Simulation summary

When Mg2Sc2Nb (I4/mmm) is calculated with r²SCAN, the formation energy is 0.02 eV/atom. When SrCaY4O8 (Amm2) (-2.4% biaxial strain in the (001) plane) is calculated with DD-r2SCANH, the theoretical smallest direct gap is 5.623 eV. When Ru4Rh3Co (Pm) (biaxially strained by -0.8% in the (001) plane) is calculated with GGA-PBEsol, the lattice constant a is 4.593 Å, the lattice constant b is 2.651 Å, the lattice constant c is 8.495 Å, the density is 12.39 g/cm³, the mean distance to the nearest neighbour is 2.595 Å and the shortest distance from Co to its first shell of neighbours is 2.569 Å. When HfTiSSe2Te (Pm) is calculated with r2SCAN+D3(BJ), the lattice constant a is 6.347 Å, the lattice constant b is 3.658 Å, the lattice constant c is 6.365 Å, the density is 6.113 g/cm³ and the β of the conventional cell is 90.92 °. We ran GGA-PBEsol on HfZrO4 (I41/a) (biaxially strained by -0.5% in the (001) plane) and found that its lattice constant a is 5.023 Å, its lattice constant c is 10.33 Å, its density is 8.505 g/cm³, its mean distance to the nearest neighbour is 2.055 Å, its shortest distance from Hf to its first shell of neighbours is 2.052 Å and its longest distance from Hf to its first shell of neighbours is 2.052 Å. When Hf2Zr2Se7Te (Pm) is calculated with B3PW91, the theoretical band gap is 0.84 eV. When Ag3Rh3Cu6Al4 (Cm) is calculated with GGA-PBEsol, the volume is 13.5 Å³/atom. When MoCu2 (I4/mmm) is calculated with r²SCAN, the bulk modulus is 199 GPa. We ran r²SCAN on Sn8Se5STe2 (F222) (with the lattice vectors of Pb8Se5STe2) and found that its mean distance to the nearest neighbour is 2.961 Å and its mean distance from the Sn site to its 6 nearest neighbours is 3.130 Å. We ran evGW0@r2SCAN on CS2 (P42/mnm) (at 2 gigapascals) and found that its theoretical smallest direct gap is 5.176 eV. We ran r²SCAN on TiW2 (P63/mmc) and found that its bulk modulus is 226 GPa. When wurtz-stannite Cu2CdSiS4 is calculated with HSE, the theoretical smallest direct gap is 2.372 eV and the median energy of the optical transitions is 7.091 eV. Experiment gives Cu2CdSiS4 (Pmn21) a band gap of 2.52 eV (powder, UV/Vis/NIR diffuse reflectance). We ran HSE on Y2S3 (P-3m1) and found that its volume is 23.3 Å³/atom. Experimentally, Y2S3 (P21/m) has a volume of 23.57 Å³/atom (293 K, diffraction). We ran GGA-PBEsol on Pd4Ni (R-3m) (↑↓↑↓ spin stacking of (0001) planes) and found that its volume is 13.8 Å³/atom. We ran HSE on Pb2Hg4SSe5 (P3m1) and found that its theoretical band gap is 0.55 eV. When Mn3GaVSe8 (R3m) (-1% biaxial strain in the (0001) plane) is calculated with GGA-PBEsol (remark: doubtful), the lattice constant a is 7.065 Å, the lattice constant c is 16.94 Å, the density is 6.240 g/cm³, the mean distance to the nearest neighbour is 2.376 Å, the shortest distance from Mn to its first shell of neighbours is 2.369 Å and the longest distance from Mn to its first shell of neighbours is 2.857 Å. We ran r²SCAN on Ga6Al2P5Sb3 (R3m) and found that its lattice constant a is 4.043 Å, its lattice constant c is 79.60 Å, its density is 4.387 g/cm³ and its mean distance to the nearest neighbour is 2.414 Å. We ran SevenNet-l3i5 (machine-learned potential) on Mg6Co4ZnCdSi4 (Cm) and found that its lowest optical phonon at the zone centre (negative if imaginary) is 75.05 cm⁻¹. When Co2C (Pnnm) (+0.8% uniaxial deformation along [001]) is calculated with GGA-PBEsol, the volume is 8.9 Å³/atom. Experiment gives unstrained Co2C (Pnnm) a volume of 9.38 Å³/atom (diffraction). When CoPtNi3Al3 (Amm2) (biaxially strained by +0.5% in the (010) plane) is calculated with r²SCAN, the volume is 12.0 Å³/atom. We ran rSCAN on CrGaB2O6 (R-3) (+2.25% [0001] uniaxial strain, lateral dimensions fixed) and found that its largest spin moment on one atom is 2.748 μB. When YbPt (Pm-3m) is calculated with HSE, the volume is 21.2 Å³/atom. In experiments on YbPt (Pnma), the volume is 20.63 Å³/atom (diffraction). We ran LDA on Cd2ZnS2Te (P3m1) (-0.75% uniaxial strain along [1-100]) and found that its volume is 24.5 Å³/atom. We ran PBE0 on Ag2SnSe3 (Cmc21) (biaxially strained by -3% in the (001) plane) and found that its theoretical smallest direct gap is 1.295 eV. When Ge3Si3C4 (Imm2) is calculated with r²SCAN, the formation energy is 0.30 eV/atom. We ran QSGW on cubic Hf3N4 (+3% biaxial strain parallel to (110), zero out-of-plane strain) and found that its theoretical band gap is 2.12 eV. Experimentally, unstrained Hf3N4 (cubic Th3P4 type, I-43d) has a band gap of 1.8 eV (nearly direct; spectroscopy combined with theory, soft X-ray spectroscopy). We ran GGA-PBEsol on Ti6PdPt (Pm-3) and found that its volume is 15.5 Å³/atom. When Li3PSe4 (Pmn21) (-2.4% biaxial strain parallel to (010), zero out-of-plane strain) is calculated with HISS, the theoretical band gap is 3.35 eV. We ran HSE on Pt3In (I4/mmm) (+2.4% uniaxial strain along [110], other dimensions held) and found that its theoretical band gap is 0.00 eV. As measured, unstrained Pt3In (Cu3Au type, Pm-3m) has a band gap of 0 eV (a metal, no gap). We ran r2SCAN+D3(BJ) on SrBi2O4 (C2/m) (at 1 gigapascals) (remark: doubtful) and found that its hole mass (harmonic mean over directions) is 1.654 m_e. When sigma-Ta2Al (P42/mnm) (+2.4% biaxial strain in the (001) plane) is calculated with SevenNet-0 (machine-learned potential), the energy relative to the unstrained cell is 14.84 meV/atom and the mean in-plane stress, positive in tension is 5.767 GPa. We ran r²SCAN on BeCd3S4 (I-42m) (-1% uniaxial deformation along [110]) and found that its volume is 22.0 Å³/atom.